DFT results

| formula | symmetry | system | method | result | experimental value |
|---|---|---|---|---|---|
| TiGe₂S₂O₄ | P1, triclinic | - | SevenNet-l3i5 (machine-learned potential) | softest optical mode frequency at q = 0 (negative if unstable) 67.82 cm-1 | - |
| caesium germanium chloride (CsGeCl₃) | Pm3̄m, cubic | same cell size and shape as CsGeBr₃ | AM05 | stiffness matrix element C44 9.69 GPa; Poisson's ratio (Voigt–Reuss–Hill average) 0.202; longitudinal wave velocity of the polycrystalline aggregate 2.968 km s⁻¹; polycrystalline transverse sound velocity 1.814 km s⁻¹; ΘD (elastic) 184.8 K | - |
| ordered ZnS₀.₅Se₀.₅ | P3m1, trigonal | -0.5% biaxial strain parallel to (0001) | DFT-PBE | calculated minimum vertical band gap 1.397 eV | - |
| Ti₃Nb₃C₄ | P3̄m1, trigonal | - | DFT-PBEsol | calculated energy band gap 0.00 eV | - |
| W4Mo | I4/mmm | - | DFT-PBE | theoretical density 17.16 g/cm3; average distance from each atom to its closest neighbor 2.753 angstrom; cell length a 3.181 angstrom; unit-cell parameter c 15.90 angstrom; average Mo-site bond length (14 nearest neighbors) 2.935 angstrom | - |
| Ruddlesden-Popper Sr2TiO4 | I4/mmm | - | DFT-PBEsol | cell length a 3.876 angstrom; unit-cell parameter c 12.52 angstrom; theoretical density 5.069 g/cm3; average distance from each atom to its closest neighbor 2.100 angstrom | a = 3.885, c = 12.59 Å (powder diffraction), density = 4.7 g/cm³ |
| SrMgS₂ | R3̄m, rhombohedral | - | PET-MAD-S 1.6 (machine-learned potential) | E_form -2.04 eV per atom | - |
| PdCuAuSn | Pmm2, orthorhombic | - | PET-OMat-S (machine-learned potential) | K0 116 GPa | - |